| Formula | Symmetry | Case | Theory | Remark | Result | measured |
|---|---|---|---|---|---|---|
| Lu2AlNbO7 | Cm | +0.8% isotropic strain within the (001) plane | MACE-MPA-0 (machine-learned potential) | - | volume 15 Å³/atom | - |
| Ir7Pb | Fm-3m | - | r2SCAN+rVV10 | doubtful: it includes the strain energy of another functional's geometry | formation energy 0.2 eV/atom | - |
| TiTaCo | Fmmm | +4.5% isotropic strain within the (010) plane | rMS-RPBEl | - | density of states within about 0.2 eV of the Fermi level 1.171 states/eV per atom | - |
| GaBPAs | R3m | - | PBEsol | - | formation energy -0.1 eV/atom | - |
| BaCuZn2 | Cmcm | - | TM | - | density of states within about 0.2 eV of the Fermi level 0.505 states/eV per atom | - |
| CrMnPt6 | P4/mmm | - | LDA | - | net magnetic moment 0.8 μB/atom | - |
| Zr2FeIn3 | P6_3/mmc | - | LDA | not the ground state | net magnetic moment 0.4 μB/atom | - |
| cubic LaAlO3 | Pm-3m | -1% isotropic strain within the (001) plane | PBEsol | - | volume 11 Å³/atom | unstrained LaAlO3 (Pm-3m): volume = 11.11 Å³/atom (diffraction) |